Crystal; Symmetry; System; Theory; Remark; Volume per atom [Å3/atom]; observed
orthorhombic Hf5C4N; Immm, no. 71; -; DFT-r2SCAN; -; 12.3; -
Mo0.381Hf0.619S2; P-3m1, no. 164; random substitutional alloy; r2SCAN+rVV10; -; 20.9; -
TaON; C2/m; -; DFT-r2SCAN; -; 13.4; volume = 13.51 Å³/atom (diffraction)
ZrSe1.5Te1.5; P21/m, no. 11; random substitutional alloy; r2SCAN+rVV10; -; 27.4; -
FeCoAs; P-62m; -; DFT-r2SCAN; -; 12.5; -
Ba2CoF6; I4/mmm; -; r2SCAN+U; -; 15.1; -
monoclinic Cu2ZrS3; P21/m, no. 11; -; r2SCAN+rVV10; -; 19.2; -
Sn0.257Zn0.743Se; F-43m, no. 216; random substitutional alloy; DFT-r2SCAN; The cell didn't keep the structure that is given, since its atoms moved up to 1.4 Å from their sites and it was strained by 7%, so its values are those of a distorted form; 25.0; -
columbite MgNb2O6; -; -; DFT-r2SCAN; -; 11.3; volume = 11.31 Å³/atom (diffraction)
cubic Ni2Sc2O7; Fd-3m, no. 227; -; r2SCAN+U; -; 9.6; -
orthorhombic Sr4Ir; Cmce, no. 64; -; r2SCAN+rVV10; -; 44.0; -
tetragonal Ag2GaBS4; I-4, no. 82; -; DFT-r2SCAN; -; 18.8; -